Calculated properties

hexagonal vanadium germanide V5Ge3 (P63/mcm) (ε_biax = +3% in the (0001) plane) was studied in DFT (PBEsol), where its magnetization M equals 0.17 μB per atom.
triclinic ZnLi2Br2I2 (P1) (uniaxially strained by +2% along [010], zero transverse strain) was studied in DFT (PBEsol), where its me* equals 0.37 m_e.
orthorhombic ruthenium platinum nickel silicide RuPt4NiSi4 (Amm2) was studied in BEEF-vdW (remark: doubtful), where its density of states within about 0.2 eV of the Fermi energy equals 0.419 states/eV per atom.
Within DFT (PBEsol), orthorhombic strontium calcium zinc phosphide SrCaZnP2 (Cmc21) is found to have an average volume per atom of 22.6 Å³ per atom.
Within PBEsol+DMFT, HfNbW2Si2 (Amm2) is found to have a largest lasting magnetic moment of any d shell in the paramagnetic regime of 0.068 Bohr magnetons, a highest instantaneous on-site magnetic moment of the d electrons of 1.702 Bohr magnetons and a quasiparticle mass renormalisation of 1.025.
PdTe2Br6 (P-1) was studied in rVV10, where its average volume per atom equals 33.2 Å³ per atom.
CaRuPb2O6 (R3) (R3 order with 71% unlike pairs) was studied in r2SCAN meta-GGA, where its average volume per atom equals 14.0 Å³ per atom.
Within PET-MAD-S 1.6 (machine-learned potential), tetragonal tantalum silicide Ta2Si (I4/mcm) (+0.8% [100] uniaxial strain) is found to have an elastic strain energy of 0.783 meV/atom and a uniaxial stress (tension positive) of 2.014 GPa.
Within DFT-LDA, antiperovskite Co3FeN (+1.2% [110] uniaxial strain) is found to have a density of states within about 0.2 eV of the Fermi energy of 0.874 states/eV per atom, a spin polarization near the Fermi level of -65.81 % and a maximum spin magnetic moment on a single atom of 2.990 Bohr magnetons.
Sn2Pb3Se3Te2 (R-3m) was studied in r2SCAN meta-GGA, where its calculated E_gap equals 0.29 eV.
tetragonal samarium cobalt silicide SmCoSi (P4/nmm) was studied in r2SCAN meta-GGA, where its density of states within about 0.2 eV of the Fermi energy equals 1.561 states/eV per atom, its spin polarization near the Fermi level equals 64.83 % and its maximum spin magnetic moment on a single atom equals 5.423 Bohr magnetons.
tetragonal strontium copper manganese germanide SrCuMnGe2 (I-4m2) (+1% [001] uniaxial strain) was studied in DFT (PBEsol), where its elastic strain energy equals 0.389 meV/atom and its uniaxial stress (tension positive) equals 0.822 GPa.
Within TM, cubic thorium rhodium arsenide ThRhAs (P-43m) is found to have a formation energy of -0.44 eV per atom.
Within vdW-DF2, orthorhombic zinc indium tin phosphide ZnIn2SnP4 (Pmm2) (remark: doubtful: it includes the strain energy of another functional's geometry) is found to have an energy relative to the I-42m ordering of 20.02 meV/atom.
Within PBEsol+D3, tetragonal MgGeAs2 (P-4m2) is found to have an average volume per atom of 24.0 Å³ per atom.
Within DFT (PBEsol), orthorhombic cobalt ruthenium zirconium silicide CoRuZrSi2 (F222) is found to have a formation energy of -0.84 eV per atom.
Within DFT (PBEsol), hexagonal zinc nitride Zn3N2 (P63/mmc) is found to have a calculated E_gap of 0.00 eV. In experiments on Zn3N2 (Ia-3), the optical gap is 1.52 eV (film, direct transition assumed, optical absorption).
rhombohedral sodium chloride NaCl (R3m) was studied in DFT (PBEsol), where its calculated minimum direct band gap equals 4.787 eV. In the lab, NaCl (Fm-3m) shows a band gap of 8.8 eV (single crystal, approximate, from Wannier-Mott exciton series limit).
ScCo3B2 (P6/mmm) was studied in r2SCAN meta-GGA, where its average volume per atom equals 10.0 Å³ per atom. When ScCo3B2 (P6/mmm) is measured, the volume is 10.27 Å³/atom (diffraction).
Within LC-ωPBE, hexagonal scandium fluoride ScF3 (P63/mmc) (lattice parameters set to YF3 values) is found to have a calculated E_gap of 12.23 eV.
monoclinic tantalum vanadium tungsten carbide Ta2VWC3 (Cm) was studied in r2SCAN meta-GGA, where its formation energy equals -0.55 eV per atom.
Within HSE06+D3, Ga2SeS (R3m) (R3m order with 50% unlike pairs) is found to have a theoretical density of 4.382 g cm⁻³, an average nearest-neighbor distance of 2.374 angstrom, a unit cell dimension a of 7.363 angstrom and a lattice constant c of 24.26 angstrom.
GeSi5 (C222) was studied in GW (G0W0 from HSE06), where its calculated E_gap equals 1.12 eV.
tetragonal AgPd5AlGa intermetallic (I4mm) was studied in PET-OMat-S (machine-learned potential), where its formation energy equals -0.52 eV per atom.